Calculated properties

DFT-PBEsol predicts that cubic CoTa in Pm-3m, no. 221 (under biaxial strain of -1% in the (001) plane) (remark: not the ground state) has a density of electronic states g(E) within roughly 0.2 eV on either side of the Fermi level of 1.453 states/eV per atom, a mean Fermi speed of 2.658 10⁵ m/s, a spin polarisation near the Fermi level of -11.00 %, a largest atomic spin magnetic moment of 1.089 Bohr magnetons, a magnetocrystalline anisotropy energy per unit volume (positive values favor an easy axis) of 3.002 MJ/m³ and a μ_orb of the most magnetic element of 0.088 Bohr magnetons.
HSE06+D3(BJ) predicts that trigonal Pt3Se10SnZr in P3m1, no. 156 (under biaxial strain of +0.8% in the (0001) plane) has a theoretical band gap of 0.0 eV.
DFT-PBEsol gives cubic K4NbO12Ta3 in Im-3m, no. 229 (under biaxial strain of -2% in the (111) plane) an energy difference ΔE with respect to the unstrained lattice of 11.75 meV atom⁻¹ and a mean biaxial stress (tension positive) of -7.380 GPa.
HSE12 predicts that tetragonal At2Cl2Cs2Sn in I4/mmm, no. 139 (at p = 0.5 GPa) has a theoretical smallest direct gap of 2.226 eV and a hole conductivity effective mass (directional harmonic mean) of 0.304 m₀.
DFT-PBEsol predicts that tetragonal O4Te3U4 in I4/mmm, no. 139 has a largest atomic spin magnetic moment of 1.892 Bohr magnetons.
PET-MAD-S 1.6 (machine-learned potential) gives monoclinic FLa2NTe in C2/m, no. 12 (remark: without LO-TO splitting) a highest Γ-point phonon frequency of 497 cm⁻¹.
HSE06+D3(BJ) gives orthorhombic C6H4ClN3 in Fdd2, no. 43 a theoretical smallest direct gap of 4.352 eV and a hole conductivity effective mass (directional harmonic mean) of 3.421 m₀.
DFT-PBEsol gives tetragonal Al7LiSr2 in P-4m2, no. 115 a wavenumber of the lowest-lying optical phonon at the Brillouin zone centre (negative if imaginary) of 72.57 cm⁻¹.
r2SCAN+rVV10 gives tetragonal CFe2SnW in P4/mmm, no. 123 (under biaxial strain of +1% in the (001) plane) a cell volume per atom of 13 Å³/atom.
DFT-PBEsol gives tetragonal Ni2PdZn in P4/mmm, no. 123 a polycrystalline longitudinal elastic wave velocity vl of 5.292 km/s, a transverse sound velocity vt of the polycrystalline aggregate of 2.582 km/s and an elastic Debye temperature θD of 376.3 K.
DD-RSH-CAM gives monoclinic C22H14N2 in P2_1/c, no. 14 (at p = 2 GPa) a theoretical smallest direct gap of 3.419 eV.
r2SCAN+rVV10 gives trigonal CN5Nb3Ti3 in P3m1, no. 156 (remark: doubtful: it includes the strain energy of another functional's geometry) a ΔHf of -1.5 eV/atom.
PBEsol+SOC predicts that monoclinic Al2CoCu2Ir in C2/m, no. 12 has a theoretical band gap of 0.0 eV.
DFT-HSE06 predicts that NaSeO4 in P-1 (on the lattice of NaSO4) has a lowest photon energy hν with α ≥ 10 μm⁻¹ of 6.652 eV, a 589 nm reflectivity of 6.022 %, an index of refraction at 589 nm of 1.650, an imaginary part of the refractive index at 589 nm of 0.000, an index of refraction at 193 nm of 2.032 and an imaginary part of the refractive index at 193 nm of 0.081.
DFT-r2SCAN predicts that monoclinic Nb4W in C2/m, no. 12 (using the WMo4 cell parameters) has an average nearest-neighbor distance of 2.713 Å and an average Nb-site bond length (8 nearest neighbors) of 2.737 Å.
MS-B86bl predicts that orthorhombic Ag2SiTe3 in Imm2, no. 44 has a cell volume per atom of 30 Å³/atom.
rev-vdW-DF2 gives Ti2SnPtS8 in P2/m (+1% biaxial strain in the (001) plane) a density of electronic states g(E) within roughly 0.4 eV on either side of the Fermi level of 0.249 states/eV per atom, an energy difference ΔE with respect to the unstrained lattice of 1.523 meV atom⁻¹ and a mean biaxial stress (tension positive) of 1.356 GPa.
DFT-r2SCAN gives orthorhombic Fe3Ni5 in Cmmm, no. 65 a density of electronic states g(E) within roughly 0.2 eV on either side of the Fermi level of 0.571 states/eV per atom, a spin polarisation near the Fermi level of -54.47 % and a largest atomic spin magnetic moment of 3.065 Bohr magnetons.
PET-MAD-S 1.6 (machine-learned potential) gives tetragonal AsBaLi2P in I4mm, no. 107 a wavenumber of the lowest-lying optical phonon at the Brillouin zone centre (negative if imaginary) of 102.0 cm⁻¹.
DFT-HSE06 predicts that Rb2AgBr7 in I4/mmm has a ΔHf of -0.9 eV/atom.
DFT-PBEsol gives rhombohedral Co2Ni2RuSi10 in R3m, no. 160 ((0001) plane strained biaxially by -3.6%, remaining dimensions unchanged) a density of electronic states g(E) within roughly 0.4 eV on either side of the Fermi level of 0.242 states/eV per atom, an energy difference ΔE with respect to the unstrained lattice of 49.28 meV atom⁻¹ and a mean biaxial stress (tension positive) of -18.37 GPa.
PET-OMat-S (machine-learned potential) gives rhombohedral C3Sn2Ta5 in R-3m, no. 166 a cell volume per atom of 15 Å³/atom.
DFT-HSE06 predicts that trigonal AlAs3Ga3P in P3m1, no. 156 ((10-10) plane strained biaxially by +2%, remaining dimensions unchanged) has a theoretical band gap of 1.5 eV.
DFT-PBEsol gives BeCd4Te5 in I-4 a hole conductivity effective mass (directional harmonic mean) of 0.197 m₀, a shear modulus (VRH average) of 17.42 GPa, a polycrystalline Young's modulus (Hill) of 46.23 GPa, a C11 of 63.21 GPa and a C12 of 32.37 GPa.
DFT-r2SCAN predicts that orthorhombic AsRhS in Pmn2_1, no. 31 has an optical transition energy (median) of 3.346 eV.
BEEF-vdW predicts that Sr3Zn3SeTeS4 in C2 has a ΔHf of -1.3 eV/atom.
AM05 gives hexagonal-diamond Ge in P63/mmc (+1.5% shear strain between [0001] and [1-100]) a theoretical band gap of 0.0 eV.
PBEsol+DMFT predicts that CuSiF6 in R-3 has a largest long-lived d-shell local moment in the paramagnetic state of 0.962 Bohr magnetons and a maximum instantaneous local moment of a d shell of 0.981 Bohr magnetons.
EAM (force field) predicts that tetragonal CoNi9Pd2 in P4/mmm, no. 123 has a cell volume per atom of 12 Å³/atom.
rMS-RPBEl predicts that La2MoO6 in I-42m (remark: doubtful) has a hole conductivity effective mass (directional harmonic mean) of 2.313 m₀.
r2SCAN-L gives cubic cobalt metal in Pm-3n, no. 223 a cell volume per atom of 11 Å³/atom. When Co (Fm-3m) is measured, the volume is 11.13 Å³/atom (diffraction).
DFT-HSE06 gives monoclinic CoGa8Ni3Sc4 in Cm, no. 8 a density of electronic states g(E) within roughly 0.4 eV on either side of the Fermi level of 0.385 states/eV per atom.